monoclinic Bi4PbS7 in C2/m | r2SCAN | enthalpy of formation: -0.45 eV/atom
orthorhombic Co2Ga5La in Immm | r2SCAN | enthalpy of formation: -0.41 eV/atom
monoclinic Mo16O48ScY15 in Cm | r2SCAN+U | enthalpy of formation: -2.96 eV/atom
monoclinic AgCdGaTe3 in Cm | HSE06+D3 | enthalpy of formation: -0.34 eV/atom
ZrIn2Ga in I4/mmm | r2SCAN | enthalpy of formation: -0.40 eV/atom
TiCr2AlC2 in P63/mmc | r2SCAN | enthalpy of formation: -0.43 eV/atom
orthorhombic O6Sc2W in Pbcn | r2SCAN | enthalpy of formation: -3.21 eV/atom
monoclinic Ag3CsTe2 in C2/m | r2SCAN+rVV10 | enthalpy of formation: -0.48 eV/atom
monoclinic silver monoxide | r2SCAN | enthalpy of formation: -0.16 eV/atom; vs lab value: formation enthalpy -5.8 kcal/mol for Ag2O2 (298 K)
orthorhombic Rh3TiZr2 in Immm | r2SCAN | enthalpy of formation: -0.88 eV/atom
hexagonal Cr2Ta in P6_3/mmc | r2SCAN+rVV10 | enthalpy of formation: 0.06 eV/atom; vs lab value: Cr2Ta (phase not stated): formation enthalpy -6.45 kcal/mol (298 K)
cubic CdGd3O in Pm-3m | r2SCAN | enthalpy of formation: -1.37 eV/atom
tetragonal Bi4Sc5Se in I4/m | r2SCAN+rVV10 | enthalpy of formation: -1.03 eV/atom
monoclinic Cr2Te4V in C2/m | r2SCAN | enthalpy of formation: -0.51 eV/atom
orthorhombic LiMgO4V in Cmcm | r2SCAN | enthalpy of formation: -2.73 eV/atom
Cr12Rh17 in I-43m | r2SCAN | enthalpy of formation: -0.01 eV/atom
Li3Mg5PbBi3 in R3m | r2SCAN | enthalpy of formation: -0.44 eV/atom
ZnIn2SnN4 in Pmn21 | r2SCAN | enthalpy of formation: -0.09 eV/atom
Fe47CuGe16 in I4/mmm | r2SCAN | enthalpy of formation: -0.07 eV/atom
Zr3GeC in Cmcm | r2SCAN | enthalpy of formation: -0.91 eV/atom
tetragonal GaInSe4Zn in I-4 | r2SCAN+rVV10 | enthalpy of formation: -0.75 eV/atom
BaUO4 in Pbcm | r2SCAN | enthalpy of formation: -3.44 eV/atom; vs lab value: formation enthalpy -1994 kJ/mol, or -3.444 eV/atom (compiled experimental value)
rhombohedral Nb7Rh in R-3m | r2SCAN | enthalpy of formation: -0.16 eV/atom
orthorhombic AsScTe in Pnma | r2SCAN | enthalpy of formation: -1.08 eV/atom